We ran r2SCAN on AlGaN2 in C2/m and found that its formation energy is -0.98 eV/atom.
We ran PBE+D3(BJ) on Ag2PNS4 in Cm (biaxially strained by -0.8% in the (001) plane) and found that its lattice constant a is 9.281 Å, its lattice constant b is 3.460 Å, its lattice constant c is 9.236 Å, its density is 4.368 g/cm³, its mean distance to the nearest neighbour is 2.034 Å and its shortest distance from N to its first shell of neighbours is 1.642 Å.
When AlInSc2O6 in R3 (biaxially strained by +2% in the (0001) plane) is calculated with MACE-MPA-0 (machine-learned potential), the energy relative to the unstrained cell is 9.906 meV/atom and the mean in-plane stress, positive in tension is 6.902 GPa.
We ran PBE on TaZrSi2 in P21/m and found that its density of states within about 0.2 eV of the Fermi level is 0.459 states/eV per atom.
When PtSe in Fm-3m (on the lattice of PdSe) is calculated with PBEsol, the calculated band gap is 0.00 eV.
When GeSi3 in R3m (uniaxial strain ∥ [0001]: +1.2%) is calculated with GFN1-xTB (tight binding) (remark: doubtful: the gap is so narrow that the bands may be inverted), the electron effective mass is 0.31 m_e.
We ran LDA on Heusler Ga2RhLi and found that its density of states within about 0.2 eV of the Fermi level is 0.378 states/eV per atom, its mean Fermi velocity is 8.388 10⁵ m/s, its shear modulus (Hill average) is 40.73 GPa, its Young's modulus (Hill average) is 110.6 GPa, its elastic constant C11 is 143.9 GPa and its elastic constant C12 is 122.0 GPa.
We ran WC on delta-SnAu in P63/mmc (biaxially strained by -4.5% in the (11-20) plane) (remark: doubtful) and found that its mean Fermi velocity is 9.927 10⁵ m/s.
We ran PBEsol on Rh3LaB in Pm-3m (uniaxial strain ∥ [001]: +2.25%) and found that its lowest optical phonon at the zone centre (negative if imaginary) is 70.96 cm⁻¹.
When GaAlP2 in R3m (at 1.5 GPa) is calculated with GFN1-xTB (tight binding), the volume is 21.5 Å³/atom.
When TaBa2ScO6 in P4/mmm is calculated with PBEsol, the calculated band gap is 2.83 eV. As measured, TaBa2ScO6 (Fm-3m) has a band gap of 4.66 eV (powder, diffuse reflectance).
We ran r2SCAN on NbTa2TiN4 in R3m (under 6 GPa) and found that its volume is 10.2 Å³/atom.